Calculated properties

- MgZnSeTe (space group #25), under biaxial strain of +1% in the (001) plane: PET-OMat-S (machine-learned potential) (remark: without LO-TO splitting) highest optical phonon frequency at Γ 266 cm⁻¹
- tetragonal BiOCl (space group #129), P = 6 GPa: PET-OMat-S+D3(BJ) (machine-learned potential) (remark: without LO-TO splitting) highest optical phonon frequency at Γ 500 cm⁻¹
- TaCuAl2 (space group I4/mmm): GGA-PBEsol (remark: without LO-TO splitting) highest optical phonon frequency at Γ 351 cm⁻¹
- Hf3Si3P8 (space group #5): PET-OMat-S+D3(BJ) (machine-learned potential) (remark: without LO-TO splitting) highest optical phonon frequency at Γ 438 cm⁻¹
- TiPt2Pd (space group #99), same cell size and shape as TiCo2Pd: GGA-PBE (remark: without LO-TO splitting) highest optical phonon frequency at Γ 320 cm⁻¹
- Sb3As (space group #166): LDA (remark: without LO-TO splitting) highest optical phonon frequency at Γ 178 cm⁻¹
- Ga3Al3As5Bi (space group #156): PET-OMat-S (machine-learned potential) (remark: without LO-TO splitting) highest optical phonon frequency at Γ 361 cm⁻¹
- WMoSi4 (space group #3): SevenNet-0 (machine-learned potential) (remark: without LO-TO splitting) highest optical phonon frequency at Γ 341 cm⁻¹
- WMo3S8 (space group #187): PBE+D3(BJ) (remark: without LO-TO splitting) highest optical phonon frequency at Γ 468 cm⁻¹
- Li2HgPb (space group #194), same cell size and shape as Li2MgPb: GGA-PBEsol (remark: doubtful: differences from other cells or methods may come from unequal k-meshes, smearings or other settings; without LO-TO splitting) highest optical phonon frequency at Γ 362 cm⁻¹
- zinc blende InP (space group #216), -0.5% [110] uniaxial strain: SevenNet-0+D3(BJ) (machine-learned potential) (remark: without LO-TO splitting) highest optical phonon frequency at Γ 279 cm⁻¹; vs observed: unstrained InP (zinc blende, F-43m): highest zone-centre phonon = 305 cm⁻¹ (single crystal, 300 K, Raman scattering)
- NiFe (space group #221): vdW-DF-cx (remark: without LO-TO splitting) highest optical phonon frequency at Γ 214 cm⁻¹
- LuGa2AlO6 (space group #146): SevenNet-l3i5 (machine-learned potential) (remark: without LO-TO splitting) highest optical phonon frequency at Γ 647 cm⁻¹
- rock-salt ZrN (space group Fm-3m): PET-MAD-S 1.6 (machine-learned potential) (remark: without LO-TO splitting) highest optical phonon frequency at Γ 476 cm⁻¹
- matlockite (PbFCl): GGA-PBE (remark: without LO-TO splitting) highest optical phonon frequency at Γ 276 cm⁻¹
- GeTiO4 (space group Cmmm), on the lattice of GeSiO4: GGA-PBE (remark: without LO-TO splitting) highest optical phonon frequency at Γ 959 cm⁻¹